First-principles data

RuCoAl2 (Fm-3m, No. 225) (uniaxial strain ∥ [111]: -2.4%) was studied in PBE, where its volume equals 12.5 Å³/atom. Within SevenNet-l3i5 (machine-learned potential), LiBS2 (P3m1, No. 156) (uniaxial strain ∥ [0001]: +1%) is found to have a volume of 15.2 Å³/atom. Hg5SSe4 (I-4m2, No. 119) was studied in PBEsol, where its volume equals 28.3 Å³/atom. Sr2GaVN4 (P4mm, No. 99) was studied in PET-OMat-S (machine-learned potential), where its volume equals 14.3 Å³/atom. Within PBEsol, Ru2FeSi (Fm-3m, No. 225) is found to have a volume of 12.5 Å³/atom. VTaO4 (Cmc21, No. 36) (under an applied pressure of 5 GPa) was studied in MACE-MPA-0 (machine-learned potential), where its volume equals 11.6 Å³/atom. Within LDA, NbMnCoAl (F-43m, No. 216) is found to have a volume of 12.4 Å³/atom. LiMg2Tl (Fm-3m, No. 225) was studied in PET-OMAD-S (machine-learned potential), where its volume equals 20.5 Å³/atom. Experimentally, it has a volume of 19.97 Å³/atom (diffraction). Na5F3Cl2 (R-3m) (at 3 GPa) was studied in PET-MAD-S 1.6 (machine-learned potential), where its volume equals 14.8 Å³/atom. CdHgS2 (P-4m2, No. 115) was studied in PET-OMat-S (machine-learned potential), where its volume equals 26.6 Å³/atom. Within PBE, CdSiN2 (P3m1) is found to have a volume of 12.5 Å³/atom. Within PET-OMAD-S (machine-learned potential), In2GaSb2As (Imm2, No. 44) is found to have a volume of 30.4 Å³/atom. Within MACE-MPA-0 (machine-learned potential), La2RuAlO6 (I4/m, No. 87) (biaxially strained by -0.75% in the (001) plane) is found to have a volume of 11.8 Å³/atom. Fe3PtCo2 (P4/mmm) was studied in PET-OMat-S (machine-learned potential), where its volume equals 12.3 Å³/atom. BaSrZr2O6 (P4/mmm, No. 123) (under an applied pressure of 6 GPa) was studied in rSCAN, where its volume equals 14.0 Å³/atom. Sn3Ge5Si4 (P3m1, No. 156) was studied in PET-MAD-S 1.6 (machine-learned potential), where its volume equals 24.8 Å³/atom. CoSi2 (P-3m1, No. 164) (under an applied pressure of 4 GPa) was studied in GFN1-xTB (tight binding) (remark: doubtful: it relaxed to a cell whose proportions differ from the given one's by over 8%), where its volume equals 13.2 Å³/atom. In the lab, CoSi2 (Fm-3m) at ambient pressure shows a volume of 12.87 Å³/atom (diffraction). Within Stillinger-Weber (force field), HgZnSe2 (P3m1, No. 156) is found to have a volume of 25.3 Å³/atom. TiNbGe4 (F222) was studied in SCAN, where its volume equals 15.9 Å³/atom. V6GeGa (Pm-3, No. 200) was studied in LAK (remark: doubtful), where its volume equals 13.9 Å³/atom. Mg2Si (Fm-3m) was studied in r²SCAN, where its volume equals 21.1 Å³/atom. Experiment gives it a volume of 21.34 Å³/atom (diffraction). Al2AsP (P-4m2, No. 115) was studied in SevenNet-l3i5 (machine-learned potential), where its volume equals 22.0 Å³/atom. Within MACE-MPA-0 (machine-learned potential), ZrW2N3 (I4/mmm, No. 139) is found to have a volume of 11.2 Å³/atom. Within MACE-MPA-0 (machine-learned potential), half-Heusler LuAuSn is found to have a volume of 24.4 Å³/atom. As measured, it has a volume of 23.58 Å³/atom (diffraction).